DFT results

Compound; Space group; System; measured; Theory; Remark; Cell volume per atom [Å³ per atom]
galena (PbS); -; biaxially strained by +2% in the (111) plane; unstrained PbS (Fm-3m): volume 25.91 Å³/atom (150 K, diffraction); r2SCAN; -; 27.2
SrV2O6; C2/m; biaxially strained by +1.6% in the (010) plane; unstrained SrV2O6 (Pnma): volume 12.49 Å³/atom (diffraction); PBEsol; -; 13.2
AuAgF6; R-3; -; -; r2SCAN; doubtful: two programs disagree under PBEsol; 16.8
B2 TiCo; Pm-3m; -; -; r2SCAN; -; 13.3